Computed values

r2SCAN+U predicts that Cu8Fe2O21P4 (C2) has a bulk elastic modulus of 109 GPa.
DFT-r2SCAN gives LaPS (Pnma) an E_f of -1.90 eV atom⁻¹.
DD-RSH-CAM with spin-orbit coupling predicts that BiZn2O6As (Pnma) has a theoretical band gap of 5.40 eV.
Boltzmann equation in the hybrid HSE06 predicts that Cr2SiO4 (Fddd) (temperature: 300) (remark: without scattering by spins) has an average lattice thermal conductivity at 300 K from the Boltzmann transport equation (HSE06) of 14.73 W/m·K, a lattice thermal conductivity along the least conductive direction at 300 K (BTE, HSE06) of 6.40 W/m·K and a ratio of largest to smallest principal lattice thermal conductivity at 300 K from the phonon Boltzmann equation at the HSE06 level of 3.61.
r2SCAN+U gives Mg3MnO4 (I4/mmm) a mean free path at which the normalized cumulative κph reaches 0.5 at 300 K in r²SCAN+U BTE calculations of 104.8 nm and a Γ_4ph/Γ_total of heat-carrying phonons at 300 K (r2SCAN+U, BTE) of 7.0 %.
DFT-r2SCAN gives CsCl-type RhFe a shear modulus of elasticity of 86 GPa and a Young's modulus of elasticity of 227 GPa. As measured, it has a Young's modulus of 170 GPa (measured Young's modulus).
r2SCAN+rVV10 gives Bi6PbO12 (R-3) an E_f of -1.17 eV atom⁻¹.
r2SCAN+rVV10 predicts that Ta2Te9 (P-1) has a shear modulus of elasticity of 10 GPa and a Young's modulus of elasticity of 27 GPa.
G0W0@r2SCAN (with r2SCAN's spin-orbit coupling added) gives Sc2PbSe4 (Pnma) a theoretical minimum direct band gap (G0W0+SOC) of 2.49 eV and a theoretical difference between the direct and fundamental band gaps (G0W0+SOC) of 0.36 eV.
DFT-r2SCAN predicts that the (210) surface of CoFe4V (P4/mmm) has a work function Φ of 4.21 eV.
HSEsol gives MgP4 (P21/c) a net spin moment of 0.00 μ_B/atom.
r2SCAN+rVV10 predicts that K4SnSe4 (Pnma) has a shear modulus of elasticity of 9 GPa and a Young's modulus of elasticity of 23 GPa.